Calculated properties

Calculations on P4S5 (space group P21/m) (-0.75% uniaxial strain along [001]) with PBE0 yield a calculated electronic band gap of 3.98 eV.
Calculations on CoAgCuPd (space group P3m1) ((0001) biaxial strain, ε = +1.6%) with GGA-PBE yield a calculated electronic band gap of 0.00 eV.
With GW (G0W0@PBEsol), we obtain for BaPbF4 (space group R-3m) a calculated electronic band gap of 7.01 eV.
Measurements on Rb2CdSe2O6 (R-3m) find a band gap of 4.75 eV (powder, UV-vis diffuse reflectance). Calculations on Rb2CdSe2O6 (space group R-3m) with PBE0@PBE yield a calculated electronic band gap of 6.11 eV.
With optB88-vdW, we obtain for WMo2ReSe8 (space group Pmm2) a calculated electronic band gap of 0.00 eV.
When WTe2 (6-layer polytype, Pmn21) is measured, the band gap is 0.03 eV (film, doped, 2 layers, 10 K, ARPES). With HSE06@PBE, we obtain for 2H-WTe2 a calculated electronic band gap of 1.19 eV.
In the lab, Zn0.8Mg0.2O (alloy, wurtzite, P63mc) shows an optical gap of 3.75 eV (film, 300 K, nominal composition, Mg fraction 0.1725 by EDX, Tauc plot of absorption). With HSE06@PBE, we obtain for MgZn4O5 (space group Cm) (+1% biaxial (100) strain at constant perpendicular cell length) a calculated electronic band gap of 2.85 eV.
With HSE06@PBE, we obtain for SiAsCl (space group Ima2) (at 0.5 GPa) a calculated electronic band gap of 1.61 eV.
Experimentally, unstrained CuTi2S4 (spinel, Fd-3m) has a band gap of 0 eV (metallic, no gap). With GGA-PBE, we obtain for thiospinel CuTi2S4 (space group Fd-3m) (+2% biaxial (001) strain at constant perpendicular cell length) a calculated electronic band gap of 0.00 eV.
With GGA-PBEsol, we obtain for LiNbSO (space group Pmm2) (ε_[100] = -1.6%, uniaxial) a calculated electronic band gap of 0.00 eV.
With GGA-PBE, we obtain for a two-dimensional crystal of MoReSe4 (uniaxial strain of +1.6% in the sheet plane, transverse to the shortest primitive vector, no Poisson relaxation) a calculated electronic band gap of 0.00 eV.
With GGA-PBEsol, we obtain for Ba2SnPbO6 (space group P4/mmm) ((100) biaxial strain, ε = -1%) a calculated electronic band gap of 0.00 eV.
Calculations on a two-dimensional crystal of SnHgTeSe (-1.5% in-plane uniaxial strain perpendicular to the shortest lattice vector) with LDA yield a calculated electronic band gap of 0.00 eV.
With GGA-PBE, we obtain for Sc4InAl2N7 (space group R3m) a calculated electronic band gap of 0.81 eV.
Experimentally, Cd0.5Zn0.5S0.5Se0.5 (wurtzite, P63mc) has a band gap of 2.45 eV (film, 300 K, optical transmission). With HSE06@PBE, we obtain for CdZnSSe (space group Pmm2) ((001) biaxial strain, ε = +1.6%) a calculated electronic band gap of 1.77 eV.
With LDA, we obtain for CsAlH4 (space group I-4m2) a calculated electronic band gap of 4.03 eV.
With LDA, we obtain for tetragonal PbTiO3 (space group P4mm) (+4.5% uniaxial strain along [110], other dimensions held) a calculated electronic band gap of 1.57 eV.
With LDA, we obtain for a two-dimensional crystal of ScBiSb2Se2Te4 (uniaxial strain ε_xx = +3%, x ∥ shortest lattice vector) a calculated electronic band gap of 0.71 eV.
Experiment gives unstrained ZnTe (F-43m) a band gap of 2.26 eV. With WC, we obtain for ZnTe (space group P6422) (+0.75% biaxial strain in the (0001) plane) a calculated electronic band gap of 0.28 eV.
With PBE+D3(BJ), we obtain for Bi2Sb2Se3Te3 (space group Cm) ((001) biaxial strain, ε = +1.5%) (remark: doubtful: the gap is so narrow that the bands may be crossed or inverted) a calculated electronic band gap of 0.12 eV.
Measurements on HgSe (F-43m) find a band gap of 0.0 eV (zero-gap material). Calculations on cinnabar-type HgSe (space group P3_221) with PBE+D3(BJ) yield a calculated electronic band gap of 0.60 eV.
Calculations on NbAl5 (space group R-3c) with LDA yield a calculated electronic band gap of 0.00 eV.
With r2SCAN+rVV10, we obtain for NbMoN2 (space group P-6m2) (under 7.5 GPa) a calculated electronic band gap of 0.00 eV.
As measured, CdBr2 (R-3m) has an optical gap of 4.96 eV (lowest exciton absorption band). Calculations on CdCl2-type CdBr2 with HSE03 yield a calculated electronic band gap of 3.73 eV.